DFT results

In experiments on GaAl2N3 (alloy, P63mc), the band gap is 4.87 eV (film, optical transmittance and reflectance). According to DD-r²SCANH, GaAl<sub>2</sub>N<sub>3</sub> (P-3m1) (strained +3.6% in shear between [0001] and [1-100]) has a calculated minimum direct band gap of 5.877 eV.
In experiments on unstrained CdTe (cubic, F-43m), the band gap is 1.44 eV (direct). At the HSE06 level, CdTe (uniaxial [111] strain of +0.5%) shows a calculated minimum direct band gap of 1.510 eV.
According to r2SCAN, ZnTlAlSe<sub>3</sub>Te (P1) (-1% isotropic strain within the (001) plane) has a calculated minimum direct band gap of 0.827 eV.
At the GW (G0W0 from r²SCAN) level, Sc<sub>2</sub>Si<sub>4</sub>O<sub>11</sub> (P-1) shows a calculated minimum direct band gap of 7.411 eV.
According to GW (G0W0 from PBE), Sc<sub>2</sub>InN<sub>3</sub> (P-3m1) has a calculated minimum direct band gap of 3.092 eV.
At the DD-r²SCANH level, CdZn<sub>3</sub>S<sub>2</sub>Se<sub>2</sub> (R3m) (in the MgZn<sub>3</sub>S<sub>2</sub>Se<sub>2</sub> lattice) shows a calculated minimum direct band gap of 2.389 eV.
At the rVV10 level, ScInSb<sub>2</sub>S<sub>6</sub> (R3m) (-3% isotropic strain within the (0001) plane) shows a calculated minimum direct band gap of 0.961 eV.
According to LMBJ, scheelite-type BaWO4 (I41/a) (-3% biaxial strain in the (001) plane, other dimensions held) has a calculated minimum direct band gap of 5.942 eV.
At the HSE06 level, Al<sub>2</sub>BP<sub>3</sub> (P3m1) shows a calculated minimum direct band gap of 2.122 eV.
According to HSE06, Sr<sub>3</sub>SSe<sub>2</sub> (P-3m1) has a calculated minimum direct band gap of 3.726 eV and a hole conductivity effective mass (directional harmonic mean) of 0.499 m_e.
As measured, SrTiN2 (P4/nmm) has a band gap of 1.63 eV (polycrystal, optical absorption edge). At the GW (G0W0 from PBE) level, SrTiN<sub>2</sub> (P4/nmm) shows a calculated minimum direct band gap of 1.961 eV.
According to HSE06, SrCO<sub>3</sub> (Ama2) has a calculated minimum direct band gap of 6.617 eV.